Calculated properties

| Formula | Symmetry | Functional | Static dielectric constant κ | experimental value |
|---|---|---|---|---|
| RbKBa2Ti2Nb2O12 | Pm | r²SCAN | 35.8 | - |
| NaI | P6_3/mmc, #194 | r²SCAN | 5.0 | NaI (Fm-3m): static permittivity 7.28 (293 K) |
| B3 AlSb | - | HSEsol | 11.3 | static permittivity 12.04 |
| SiO2 | Ia-3d, #230 | GGA-PBEsol | 4.2 | SiO2 (phase not stated): static permittivity 3.9 |
| WO3 | P31m | r²SCAN | 25.6 | WO3 (P21/c): static permittivity 300 |
| Fe2BiLaO6 | R3, #146 | r²SCAN+U, with HSE06's ε∞ | 48.7 | - |
| ZnMg2P2 | P3m1, #156 | r²SCAN | 23.3 | - |
| CuB3P2S2 | P-4m2, #115 | HSE | 8.1 | - |
| AlCuF5 | C2/c, #15 | r²SCAN+U+rVV10, with HSE06's ε∞ | 5.6 | - |
| CaScB3O7 | P21 | r²SCAN | 9.9 | - |
| wurtzite LiF | P6_3mc, #186 | r²SCAN | 4.2 | LiF (NaCl type, Fm-3m): static permittivity 9.2 |
| NdN | P6_3mc, #186 | r²SCAN | 16.8 | - |
| AlLi2BTe4 | Pc, #7 | B3LYP | 7.8 | - |
| BaZnBO3F | P-6, #174 | r²SCAN | 9.8 | - |
| Nb2TaCs3O6F6 | Pc, #7 | r²SCAN | 37.7 | - |
| rhombohedral BaTiO3 | R3m | r²SCAN | 37.3 | static permittivity 500 (trigonal, 173 to 203 K, approximate, below 1e8 Hz) |
| TlAu2ScCl6 | C2/m | HSEsol | 7.9 | - |
| Al7O3(PO4)5 | P1 | r²SCAN | 4.8 | - |
| LN-type TiZnO3 | - | r²SCANh | 32.5 | TiZnO3 (R-3): static permittivity 20 (at 1 MHz) |
| W3Nb2HfMgLi2O18 | P1, #1 | r²SCAN | 29.2 | - |
| orthorhombic inverse perovskite Sr3SiO | - | r²SCAN | 26.9 | - |
| MoWO6 | P-1, #2 | r²SCAN+U | 99.5 | - |
| TiAl2O5 | P-1, #2 | r²SCAN | 14.8 | - |
| Mo4GaSe4S4 | F-43m, #216 | r²SCAN, with HSE06's ε∞ | 10.5 | - |
| Lu2Li2CO2 | R-3m, #166 | r²SCAN | 52.4 | - |
| Na6BeO4 | P63mc | r²SCAN | 7.5 | - |
| CaTa2O6 | Pmn21 | r²SCANh | 81.3 | CaTa2O6 (phase not stated): static permittivity 21.2 (ceramic, sintered at 1600 C) |
| Ti6FeSbO16 | C2/m, #12 | r²SCAN+U, with PBEsol+U's ε∞ | 107.5 | - |
| Ti2Y2O7 | P-1, #2 | r²SCAN | 28.5 | - |
| Mg3MoO6 | R3 | HSE | 17.7 | - |
| NaAuGa2S4 | Cm | r²SCANh | 7.6 | - |
| Al3ZnGeN5 | P222_1, #17 | r²SCAN | 8.7 | - |